DFT results

formula & symmetry & case & method & remark & result & experiment \\
\hline
MgMn7O8 & P-42m & - & r²SCAN+U & - & formation energy -2.08 eV per atom & - \\
PbSbO2I & C2/m & - & vdW-DF-cx & - & density 7.59 g/cm³; energy above competing phases 11 meV/atom & - \\
Mg4Au5Sn4 & P-43m & - & PBE & - & density 8.93 g/cm³; energy above competing phases 45 meV/atom; cohesive energy 3.00 eV/atom; states at Fermi level 0.37 per eV per atom & - \\
monoclinic MnB$_2$O$_4$ & C2/c & compare: mixture & LDA & - & volume in LDA 7.94 Å³ per atom; formation energy in LDA -2.321 eV per atom; largest moment on an atom in LDA 3.97 μB & - \\
TiMn2 & R-3m & - & r2SCAN & - & volume 13.8 Å³ per atom & TiMn2 (P63/mmc): volume 13.27 Å³/atom (diffraction) \\
Ni7O8 & P-3m1 & - & r²SCAN+U & the magnetic order is undecided & largest atomic moment 1.87 μB; magnetisation 0.22 T; size of the spin polarisation at Fermi level 100 %; lead of parallel spins over the best other order -60 meV per magnetic atom & - \\
half-Heusler TiNiSb & - & - & PBE & - & bulk modulus 126 GPa & - \\
rhombohedral LaMg$_3$As$_3$ & R3m & - & r2SCAN & - & theoretical least direct gap 1.70 eV & - \\
ScPtSi & Pnma & - & r2SCAN & - & volume 16.6 Å³ per atom & - \\
monoclinic TlBaCl$_5$ & C2/c & - & r²SCAN+rVV10 & - & bulk modulus 26 GPa & - \\
monoclinic LaB$_2$N$_3$ & Cm & - & r2SCAN & - & magnetic moment 0.00 μB per atom & - \\
trigonal Hf$_3$TaFe$_8$ & P3m1 & - & r2SCAN & - & largest atomic moment 2.57 μB; magnetisation 1.04 T; size of the spin polarisation at Fermi level 16 %; lead of parallel spins over the best other order 46 meV per magnetic atom & Hf3TaFe8 (P63/mmc): ordered moment 1.02 μB (for Fe, 2 K, neutron powder diffraction) \\
U4ZrC3 & R-3m & - & PBEsol & - & mean linear thermal expansion at 300 K in the full quasi-harmonic approximation by PBEsol 5.5 10⁻⁶/K; share of the other modes' expansion at 300 K that stiffening modes cancel, by PBEsol 0.0 % & - \\
LuIr4B4 & P42/n & - & r2SCAN & - & magnetic moment 0.00 μB per atom & - \\
tetragonal Ca$_2$Cu$_2$In & P4/mbm & - & PBE & - & density 4.67 g/cm³; energy above competing phases 37 meV/atom; cohesive energy 2.88 eV/atom; states at Fermi level 0.58 per eV per atom & - \\
triclinic Ga$_6$P$_7$H$_3$ & P1 & - & HSE06 & - & theoretical band gap 2.39 eV & - \\